Simulation summary

Within PBE, tin dioxide (SnO₂) (space group I4/m) (+1.6% uniaxial strain parallel to [001]) is found to have a m_e* of 0.29 m0. When unstrained SnO2 (P42/mnm) is measured, the electron mass is 0.3 m_e (density-of-states). Within PBE, Nb₂AsP (space group Imm2) (under biaxial strain of +2% in the (001) plane) (remark: without LO-TO splitting) is found to have a highest phonon wavenumber at q = 0 (without LO–TO splitting) of 356 cm-1. Within PBE, CdAl2O4 (space group R3m) (remark: doubtful: it includes the strain energy of another functional's geometry) is found to have an E_form of -2.3 eV per atom. When CdAl2O4 (phase not stated) is measured, the formation enthalpy is -458.8 kcal/mol, or -2.842 eV/atom (298 K). In₃Al₃P₂Sb₄ (space group P3m1) (at 0.5 GPa) was studied in r2SCAN, where its a-axis length equals 4.340 Å, its cell parameter along the c axis equals 21.20 Å, its density ρ equals 4.680 g cm⁻³, its mean distance to the closest neighbouring atom equals 2.567 Å, its minimum first-shell distance around Sb equals 2.659 Å and its maximum distance from Sb to its first-shell neighbors equals 2.827 Å. Within r2SCAN, a 2D form of GST124 (GeSb₂Te₄) is found to have an ionization potential of 4.9 eV. Within r2SCAN, CdIn2GeO6 (space group P-6m2) is found to have an average volume per atom of 13 Å3/atom. MgFBr (space group P6₃/mmc) (-1.2% uniaxial strain parallel to [1-100]) was studied in LAK, where its average volume per atom equals 23 Å3/atom. anatase hafnium oxide (at 9 GPa) was studied in PBEsol, where its enthalpy relative to the fluorite phase equals 151.8 meV per atom. Li₅Cl₄Br (space group Immm) (under biaxial strain of +2.4% in the (010) plane) was studied in HSE06@PBE, where its theoretical E_g^dir equals 6.725 eV. palladium nickel silicide (PdNiSi₂) (space group P2₁/m) was studied in PBE, where its a-axis length equals 5.417 Å, its unit cell dimension b equals 3.414 Å, its cell parameter along the c axis equals 5.921 Å, its density ρ equals 6.711 g cm⁻³, its mean distance to the closest neighbouring atom equals 2.350 Å and its lattice parameter β (conventional cell) equals 90.45 degrees. Within PBE+D3(BJ), tetradymite-type Sb₂SeTe₂ (+1.5% uniaxial strain parallel to [11-20]) (remark: without LO-TO splitting) is found to have a highest phonon wavenumber at q = 0 (without LO–TO splitting) of 178 cm-1. As measured, unstrained Sb2SeTe2 (rhombohedral tetradymite-type, R-3m) has a highest zone-centre phonon of 168 cm⁻¹ (300 K, polarised micro-Raman). Mo₂STe₃ (space group P3m1) (under biaxial strain of +1% in the (0001) plane) was studied in rev-vdW-DF2, where its average volume per atom equals 24 Å3/atom. Ti₃ReS₄Se₄ (space group P-6m2) was studied in PBE+D3(BJ), where its theoretical bandgap equals 0.0 eV. Within PBE, a 2D form of BiSbS₃ (isotropic in-plane strain of +0.8%) (remark: doubtful) is found to have an electron affinity (EA) of 5.4 eV. Th₂SbN₂ (space group I4/mmm) (under biaxial strain of -3% in the (001) plane) was studied in LDA, where its density of states within about 0.2 eV of the Fermi energy equals 0.179 states/eV per atom. Within PBE, yttrium palladium silicide (YPd₂Si₂) (space group I4/mmm) is found to have a lowest q = 0 optical phonon frequency ν_opt (minus sign if imaginary) of 103.1 cm-1.